Simulation summary

Compound, Space group, System, Functional, Remark, Result, experiment
(001) ZnSn₂O₅ surface, Cmcm, film thickness 10.4 Å, rigid-ion Morse (force field), -, surface formation energy 1.99 J m⁻², -
(112̄0) Nb₂CN surface, R3̄m, film thickness 6.3 Å, PBEsol, -, density of states N(E) averaged over approximately EF ± 0.2 eV 0.560 states/eV per atom, -
aluminum niobate (AlNbO₄), Cmmm, "(100) facet, film thickness 9.5 Å", PBE, -, surface formation energy 2.19 J m⁻², -
(0001) hcp nickel surface, -, film thickness 6.0 Å, PBE, -, total magnetic moment per atom 0.65 μB per atom, -
(001) CaMgO₄ surface, P2₁/c, film thickness 7.7 Å, HSE06@PBE, -, ionization potential (IP) 5.96 eV, -
HgZnSeTe, R3m, "(11-20) surface, 8.5 Å film", LDA, -, electron affinity 4.34 eV, -
TiSiN2O, Cc, "neutral Ti vacancy, 40-atom cell", r2SCAN, doubtful, net spin magnetization integrated over the cell 4 μB, -
Si₄SnGe₃, Fmm2, -, PET-OMat-S (machine-learned potential), -, E_form 0.06 eV/atom, -
HgZnS₂, P2, -, r2SCAN, -, a 6.881 Å; unit-cell parameter b 3.920 Å; c 9.087 Å; angle β between the conventional lattice vectors a and c 91.13 deg, -
ZrCu2Cd, Fm-3m, "(110) surface, 4.5 Å film", SevenNet-0 (machine-learned potential), -, surface formation energy 1.24 J m⁻², -
TaNb₂MoAl₁₂, Pmmm, -, r2SCAN, -, a 3.824 Å; unit-cell parameter b 7.631 Å; c 8.483 Å, -
ScCuS₂, P3m1, -, PBEsol, -, mean atomic volume 17.6 Å^3/atom, volume = 18.40 Å³/atom (diffraction)
MgGeCS, Pmm2, -, PBEsol, -, calculated width of the largest electronic gap close to EF 0.394 eV; calculated electronic gap between occupied and empty levels 0.394 eV, -
LiScNCl, R3m, -, HSE06, -, calculated band-gap energy 4.85 eV, -
NiCuAl₃, P3m1, -, SevenNet-l3i5 (machine-learned potential), -, compression modulus 126 GPa, -
lithium (Li), Im3̄m, "(110) facet, film thickness 12.1 Å", SevenNet-0 (machine-learned potential), -, surface formation energy 0.27 J m⁻², -
(112̄0) MgZn₂Se₃ surface, P3m1, film thickness 4.1 Å, r2SCAN, -, electron affinity 3.17 eV, -
zincblende germanium carbide, F4̄3m, -, r2SCAN, -, calculated band-gap energy 1.90 eV, -
W3MoSi8, Cmmm, "(010) surface, 7.9 Å film", r2SCAN, doubtful: it includes the strain energy of another functional's geometry, surface formation energy 2.53 J m⁻², -
(100) Au₄NI surface, I4̄m2, film thickness 3.6 Å, r2SCAN, -, surface formation energy 0.48 J m⁻², -
Ge₂HfSi₃N₈, Pm, -, LAK, -, electron band mass 0.45 m₀, -
Ti₂Mo₂CN, I4̄m2, "oxygen dopant on a nitrogen site (O_N), 1 of 5 replaced", PBEsol, -, a 4.213 Å; c 8.343 Å; avg. dopant–NN distance (6 neighbors) 2.111 Å; relative variation of the volume per atom -0.307 %, -
Al₃N₂P, P3m1, "neutral aluminum monovacancy (V_Al) (site 6 of 6), 36-site supercell, all Δμ = 0 relative to the elemental phases", PBE, -, defect formation energy 0.49 eV, -
AlN, Fm-3m, "(001) surface, 14.2 Å film", PBEsol, -, surface formation energy 1.58 J m⁻², -
Pb₂SnSiCl₁₂, C2, -, PET-OMAD-S+D3(BJ) (machine-learned potential), doubtful: the cell and its end members may not have kept one structure, ΔE_mix vs. P312 PbSiCl₆ and P312 PbSnCl₆ -0.291 meV atom⁻¹, -
AgSbBr₄, P2/m, "two-dimensional crystal, 2-layer stack", PBE+D3(BJ), -, electron band mass 0.43 m₀, -
selenium (Se), P3₁21, -, PBE0@PBE, -, calculated width of the largest electronic gap close to EF 1.640 eV; calculated electronic gap between occupied and empty levels 1.640 eV, band gap = 1.77 eV (hexagonal)
Cd₅ZnO₆, C2/m, -, MACE-MPA-0 (machine-learned potential), -, mean atomic volume 13.0 Å^3/atom, -
CuGaI₃Br, Cm, -, PBE+D3(BJ), -, mean atomic volume 29.4 Å^3/atom, -
Mo3WS4Te4, -, sheet, PBEsol, doubtful, electron affinity 4.83 eV, -
Pt2SSe3, P2/m, "sheet, 1 layer", PBE+D3(BJ), -, calculated band-gap energy 0.23 eV, -
InGaNAs, R3m, "neutral N interstitial, under -1% of biaxial strain in the (0001) plane (on the ordered crystal's own axes), 28-atom cell", PBEsol, -, density of states N(E) averaged over approximately EF ± 0.4 eV 0.169 states/eV per atom, -